Calculated properties

formula  symmetry  system  functional  remark  result  observed
ordered Si₀.₅Ge₀.₅  #119  +2% uniaxial strain along [110]  GFN1-xTB (tight binding)  -  atomic volume 23 Å³ per atom  -
Sn3Ge5  P3m1  -  PBEsol  -  calculated band gap E_g 0.0 eV  -
wurtzite gallium(III) arsenide  #186  -1% biaxial strain in the (10-10) plane  PBEsol+D3  -  atomic volume 22 Å³ per atom  unstrained GaAs (F-43m): volume 22.59 Å³/atom (diffraction)
Bi3SbTe6  R3m  -2.4% biaxial strain in the (0001) plane  GFN1-xTB (tight binding)  -  atomic volume 30 Å³ per atom  -
wurtzite aluminum antimonide  #186  -  GW (G0W0 from PBE)  -  calculated band gap E_g 1.5 eV  AlSb (phase not stated): band gap 1.6 eV (indirect, approximate absorption edge, optical absorption)
MoSn3S8  R-3m  -  PET-OMat-S (machine-learned potential)  -  incompressibility 33 GPa  -
InBP2  P-4m2  -  revPBE  -  atomic volume 19 Å³ per atom  -
BaCaZr2O6  P4/mmm  -  LDA  -  atomic volume 14 Å³ per atom  -
TiO2  P3121  -0.5% uniaxial strain along [11-20]  mBJ  doubtful  hole conductivity effective mass (directional harmonic mean) 2.371 m0  unstrained TiO2 (anatase, I41/amd): hole mass 0.8 m_e (298 K)
CdLi₂P₂Zn  #160  -1% biaxial strain in the (0001) plane  PBEsol  without LO-TO splitting  highest optical phonon frequency at Γ 393 1/cm  -
HfO₈Sn₂Zr  #6  -  HSEsol  -  calculated smallest direct gap 4.358 eV  -
Al5P3As2  R3m  +2% uniaxial strain along [0001]  TPSS  -  calculated smallest direct gap 2.316 eV  -
HfO₄Sn  #115  -  SevenNet-0 (machine-learned potential)  without LO-TO splitting  highest optical phonon frequency at Γ 667 1/cm  -
InSn2NbO6  P4/mmm  -  SevenNet-0 (machine-learned potential)  -  ΔE_f -1.6 eV per atom  -
Zr2AlC MAX phase  P63/mmc  -  r2SCAN  -  ΔE_f -0.8 eV per atom  -
half-Heusler MnPtSn  #216  -  PBEsol  -  DOS within ~0.2 eV of E_F 0.618 states/eV per atom; average v_F 5.094 10⁵ m/s; spin polarization near E_F -20.29 %; maximum atom-resolved spin moment 3.612 μB  ordered moment 3.52 μB (cubic half-Heusler, for Mn, 2 K, powder neutron diffraction)